| Compound | Symmetry | Theory | Remark | Result | lab value |
|---|---|---|---|---|---|
| MnFeAl2 | P4/mmm | PET-OMat-S (machine-learned potential) | - | shear modulus (Hill average) 87.76 GPa; Young's modulus (Hill average) 220.7 GPa; elastic constant C11 242.2 GPa; elastic constant C12 99.14 GPa; elastic constant C13 125.3 GPa; elastic constant C33 186.1 GPa | - |
| F2O2PrY | R3m, rhombohedral | SevenNet-0 (machine-learned potential) | - | shear modulus (Hill average) 54.04 GPa; Young's modulus (Hill average) 140.5 GPa; elastic constant C11 193.8 GPa; elastic constant C12 88.62 GPa; elastic constant C13 80.12 GPa; elastic constant C33 172.1 GPa | - |
| CsCl-type AgZn | - | PET-OMat-S (machine-learned potential) | - | shear modulus (Hill average) 20.40 GPa; Young's modulus (Hill average) 56.69 GPa; elastic constant C11 89.83 GPa; elastic constant C12 83.39 GPa; elastic constant C44 53.53 GPa; Poisson's ratio (Hill average) 0.390 | C11 = 101.9 GPa (ultrasonic pulse-echo data of Matsuo 1980), C44 = 54.8 GPa (ultrasonic pulse-echo data of Matsuo 1980) |
| rock-salt GeSe | - | MACE-MPA-0 (machine-learned potential) | - | shear modulus (Hill average) 33.24 GPa; Young's modulus (Hill average) 84.67 GPa; elastic constant C11 159.3 GPa; elastic constant C12 13.81 GPa; elastic constant C44 18.46 GPa; Poisson's ratio (Hill average) 0.274 | - |
| wurtzite BN | - | DFT-LDA | - | shear modulus (Hill average) 405.3 GPa; Young's modulus (Hill average) 905.4 GPa | BN (cubic (c-BN), F-43m): shear modulus = 405 GPa; BN (phase not stated): Young's modulus = 83 GPa (ceramic, hot-pressed, 5% porosity) |
| C8Si7Sn | P3m1, trigonal | PET-OMat-S+D3(BJ) (machine-learned potential) | - | shear modulus (Hill average) 159.7 GPa; Young's modulus (Hill average) 379.4 GPa; elastic constant C11 435.1 GPa; elastic constant C12 95.70 GPa; elastic constant C13 63.42 GPa; elastic constant C33 507.5 GPa | - |
| CdHgSe3Zn | Imm2, orthorhombic | Stillinger-Weber (force field) | - | shear modulus (Hill average) 25.11 GPa; Young's modulus (Hill average) 65.63 GPa | - |
| Ca2O6PbZr | P4/mmm, tetragonal | SevenNet-l3i5 (machine-learned potential) | - | shear modulus (Hill average) 62.88 GPa; Young's modulus (Hill average) 163.0 GPa; elastic constant C11 214.8 GPa; elastic constant C12 115.8 GPa; elastic constant C13 70.40 GPa; elastic constant C33 256.1 GPa | - |
| AlC2GaHf4 | P-6m2, hexagonal | SevenNet-0 (machine-learned potential) | - | shear modulus (Hill average) 53.32 GPa; Young's modulus (Hill average) 140.5 GPa; elastic constant C11 200.1 GPa; elastic constant C12 80.98 GPa; elastic constant C13 100.1 GPa; elastic constant C33 192.4 GPa | - |
| In3O6Sc | P-3m1, trigonal | DFT (PBE) | - | shear modulus (Hill average) 49.91 GPa; Young's modulus (Hill average) 134.4 GPa; elastic constant C11 229.0 GPa; elastic constant C12 155.1 GPa; elastic constant C13 92.26 GPa | - |
| ThNiPb | P-62m | PET-OMat-S (machine-learned potential) | - | shear modulus (Hill average) 30.24 GPa; Young's modulus (Hill average) 81.80 GPa; elastic constant C11 125.0 GPa; elastic constant C12 72.84 GPa; elastic constant C13 74.53 GPa; elastic constant C33 138.6 GPa | - |
| 9R-BaGeO3 | - | rigid-ion Morse (force field) | - | shear modulus (Hill average) 69.27 GPa; Young's modulus (Hill average) 176.8 GPa; energy relative to the P63/mmc structure -127.7 meV/atom; Poisson's ratio (Hill average) 0.276; longitudinal speed of sound in a polycrystal 5.867 km/s; transverse speed of sound in a polycrystal 3.263 km/s | - |
| C2Ge4Si5Sn | Pm, monoclinic | PET-OMAD-S (machine-learned potential) | - | shear modulus (Hill average) 35.91 GPa; Young's modulus (Hill average) 92.87 GPa | - |
| MoNbSi6W | Fmm2, orthorhombic | MACE-MPA-0 (machine-learned potential) | - | shear modulus (Hill average) 172.7 GPa; Young's modulus (Hill average) 423.1 GPa | - |
| CDy2F2 | P-3m1, trigonal | SevenNet-l3i5 (machine-learned potential) | - | shear modulus (Hill average) 49.57 GPa; Young's modulus (Hill average) 129.3 GPa; elastic constant C11 199.8 GPa; elastic constant C12 91.27 GPa; elastic constant C13 75.19 GPa; elastic constant C33 133.1 GPa | - |
| trigonal Se | - | SevenNet-l3i5 (machine-learned potential) | doubtful: it relaxed to a cell whose proportions differ from the given one's by over 8% | shear modulus (Hill average) 1.88 GPa; Young's modulus (Hill average) 4.87 GPa; elastic constant C11 2.57 GPa; elastic constant C12 1.29 GPa; elastic constant C13 3.28 GPa; elastic constant C33 33.23 GPa | shear modulus = 9 GPa, Young's modulus = 23.4 GPa (hexagonal, isotropic average from single-crystal elastic constants, ultrasonics), C11 = 18.7 GPa (hexagonal, single crystal, 300 K), C12 = 7.3 GPa (trigonal, single crystal, 298 K), C13 = 26.2 GPa (hexagonal, single crystal, 300 K), C33 = 83.6 GPa (at room temperature, on a single crystal) |
| BaCo2O6Zr | P4/mmm, tetragonal | SevenNet-0 (machine-learned potential) | - | shear modulus (Hill average) 29.11 GPa; Young's modulus (Hill average) 81.49 GPa; elastic constant C11 206.5 GPa; elastic constant C12 75.92 GPa; elastic constant C13 105.9 GPa; elastic constant C33 242.9 GPa | - |
| SSe3Sn4 | Pmmm, orthorhombic | DFT (PBEsol) | - | shear modulus (Hill average) 31.85 GPa; Young's modulus (Hill average) 80.48 GPa | - |
| GeSSeSn | R3m, rhombohedral | PET-OMAD-S (machine-learned potential) | - | shear modulus (Hill average) 25.43 GPa; Young's modulus (Hill average) 64.31 GPa; elastic constant C11 90.18 GPa; elastic constant C12 27.06 GPa; elastic constant C13 33.51 GPa; elastic constant C33 52.11 GPa | - |
| Ba2Te3 | I4_1md, tetragonal | DFT (PBE) | - | shear modulus (Hill average) 9.15 GPa; Young's modulus (Hill average) 24.39 GPa; elastic constant C11 47.08 GPa; elastic constant C12 3.57 GPa; elastic constant C13 17.67 GPa; elastic constant C33 50.99 GPa | - |
| GeSi | Imm2, orthorhombic | DFT (PBE) | - | shear modulus (Hill average) 55.01 GPa; Young's modulus (Hill average) 132.5 GPa | - |
| AlB3N2P2 | P3m1, trigonal | PET-OMat-S (machine-learned potential) | - | shear modulus (Hill average) 97.78 GPa; Young's modulus (Hill average) 246.6 GPa; elastic constant C11 317.5 GPa; elastic constant C12 115.2 GPa; elastic constant C13 60.17 GPa; elastic constant C33 444.5 GPa | - |
| AsGa | - | GFN1-xTB (tight binding) | - | shear modulus (Hill average) 29.78 GPa; Young's modulus (Hill average) 75.84 GPa; energy relative to the wurtzite structure -4.91 meV/atom; Poisson's ratio (Hill average) 0.273; Vickers hardness (empirical estimate) 4.497 GPa; longitudinal speed of sound in a polycrystal 4.375 km/s | shear modulus = 48.7 GPa, Young's modulus = 118 GPa, Poisson's ratio = 0.24, Vickers hardness = 6.8 GPa (load 0.5 N, 295 K), longitudinal speed of sound = 5.24 km/s |
| ZnIn2Se2Te2 | C2 | SevenNet-l3i5 (machine-learned potential) | - | shear modulus (Hill average) 14.02 GPa; Young's modulus (Hill average) 35.57 GPa; Poisson's ratio (Hill average) 0.269; longitudinal speed of sound in a polycrystal 2.904 km/s; transverse speed of sound in a polycrystal 1.633 km/s; elastic Debye temperature 170.5 K | - |
| Ge4SSe3 | P4/mmm, tetragonal | DFT (PBEsol) | - | shear modulus (Hill average) 50.49 GPa; Young's modulus (Hill average) 121.4 GPa; elastic constant C11 132.6 GPa; elastic constant C12 64.73 GPa; elastic constant C13 6.57 GPa; elastic constant C33 191.0 GPa | - |
| Hg3SeTe2 | Imm2, orthorhombic | DFT (PBEsol) | - | shear modulus (Hill average) 14.20 GPa; Young's modulus (Hill average) 38.52 GPa; Poisson's ratio (Hill average) 0.356; longitudinal speed of sound in a polycrystal 2.833 km/s; transverse speed of sound in a polycrystal 1.338 km/s; elastic Debye temperature 140.2 K | - |
| AlGaN3Sc | P3m1, trigonal | PET-MAD-S 1.6 (machine-learned potential) | - | shear modulus (Hill average) 148.3 GPa; Young's modulus (Hill average) 368.2 GPa; elastic constant C11 484.6 GPa; elastic constant C12 141.6 GPa; elastic constant C13 86.64 GPa; elastic constant C33 534.1 GPa | - |
| Ge2N2O | Cmc2_1, orthorhombic | MACE-MPA-0 (machine-learned potential) | - | shear modulus (Hill average) 50.53 GPa; Young's modulus (Hill average) 125.6 GPa; Poisson's ratio (Hill average) 0.243; longitudinal speed of sound in a polycrystal 5.787 km/s; transverse speed of sound in a polycrystal 3.373 km/s; elastic Debye temperature 460.5 K | - |
| InO3Sc | R32, rhombohedral | DFT (PBE) | - | shear modulus (Hill average) 66.71 GPa; Young's modulus (Hill average) 176.0 GPa; elastic constant C11 274.2 GPa; elastic constant C12 139.2 GPa; elastic constant C13 106.9 GPa | - |
| N5Sc4Y | I4/mmm, tetragonal | PET-OMAD-S (machine-learned potential) | - | shear modulus (Hill average) 152.7 GPa; Young's modulus (Hill average) 361.8 GPa; elastic constant C11 398.3 GPa; elastic constant C12 89.65 GPa; elastic constant C13 85.15 GPa; elastic constant C33 404.3 GPa | - |
| F5Ge2O | C2/m, monoclinic | DFT (PBE) | - | shear modulus (Hill average) 29.71 GPa; Young's modulus (Hill average) 77.31 GPa; Poisson's ratio (Hill average) 0.301; longitudinal speed of sound in a polycrystal 4.890 km/s; transverse speed of sound in a polycrystal 2.608 km/s | - |
| MoWZn12 | R-3m, rhombohedral | MACE-MPA-0 (machine-learned potential) | - | shear modulus (Hill average) 62.44 GPa; Young's modulus (Hill average) 161.5 GPa; elastic constant C11 224.8 GPa; elastic constant C12 89.69 GPa; elastic constant C13 77.09 GPa; elastic constant C33 236.9 GPa | - |